* Fe2CoNi in I-4m2: MEAM (force field) volume 11.5 Å³ per atom
* ferroelectric lithium niobate in R3c: DFT (PBEsol) volume 10.6 Å³ per atom [experiment: volume 10.62 Å³/atom (300 K, diffraction)]